First-principles data

tin monoselenide in F4̄3m by DFT (PBE) => energy relative to the rocksalt structure 234.9 meV/atom
Ge1 Si7 in P4̄3m by DFT (PBE) => volume 21 Å³ per atom
Nb2 O8 Ta1 V1 in P2/m by BLYP => density of states within about 0.4 eV of the Fermi level 0.450 states/eV per atom, spin polarisation near the Fermi level 33.61 %, largest spin moment on one atom 1.740 μB
NbTe2, sheet, +2.4% biaxial strain in its plane by DFT (PBE) => work function 5.1 eV
Al1 Ga3 Sb4 in P4̄3m by HSE06@PBE => calculated band gap 0.9 eV
Ir1 Ni2 Pt1 Si4 in Pm by revPBE => density of states within about 0.2 eV of the Fermi level 0.284 states/eV per atom
Co1 O6 Sr2 Te1 in I4/m by DFT (PBEsol) => density of states within about 0.2 eV of the Fermi level 0.587 states/eV per atom, spin polarisation near the Fermi level -99.82 %, largest spin moment on one atom 2.504 μB [experiment: Co1 O6 Sr2 Te1 (P21/c): ordered moment 2.25 μB (for Co, 4 K, neutron powder diffraction)]
ferroelectric orthorhombic hafnia, at 8 gigapascals by HSEsol => calculated band gap 6.0 eV [experiment: HfO2 (phase not stated) at ambient pressure: band gap 5.78 eV]